First-principles data

Ge2STe in Cm
functional: MACE-MPA-0 (machine-learned potential)
volume: 24.8 Å³ per atom

Sn2CuAg5 in Pm, +1.6% (001) biaxial strain
functional: PET-MAD-S 1.6 (machine-learned potential)
volume: 18.3 Å³ per atom

FeLa2O4 in I4/mmm
functional: PBEsol
volume: 13.1 Å³ per atom

CdZnSe2 in R3m
functional: PET-MAD-S 1.6+D3(BJ) (machine-learned potential)
volume: 25.2 Å³ per atom

AlGaAs2 in P3m1, at 1 GPa
functional: PET-OMat-S (machine-learned potential)
volume: 23.3 Å³ per atom

cubic perovskite TiPbO3
functional: LDA
volume: 11.8 Å³ per atom
observed: TiPbO3 (P4mm): volume = 12.62 Å³/atom (298 K, diffraction)

NbGe3O8 in R-3m, at 2.5 GPa
functional: SevenNet-0 (machine-learned potential)
volume: 9.9 Å³ per atom

SeS in P2, at 4.5 GPa
functional: PET-OMat-S+D3(BJ) (machine-learned potential)
volume: 20.5 Å³ per atom

PtCdF6 in R-3m
functional: PBE
volume: 18.1 Å³ per atom
observed: PtCdF6 (R-3): volume = 13.82 Å³/atom (diffraction)

AlIn3As4 in Cm, -1.5% (001) biaxial strain
functional: PET-OMAD-S (machine-learned potential)
volume: 26.4 Å³ per atom

NbKH3 in Pm-3m, -2% (111) biaxial strain
functional: PBE
volume: 12.3 Å³ per atom

rock-salt MgS in Fm-3m, +2.25% biaxial strain in the (111) plane
functional: PET-OMat-S (machine-learned potential)
volume: 18.4 Å³ per atom
observed: unstrained MgS (Fm-3m): volume = 17.61 Å³/atom (diffraction)